{"compound": "wurtzite InSb", "space_group": "P63mc", "system": "(10-10) surface, 15.9 Å film", "method": "PBE", "electron affinity [eV]": 4.14, "expt.": "InSb (F-43m): electron affinity 4.59 eV"}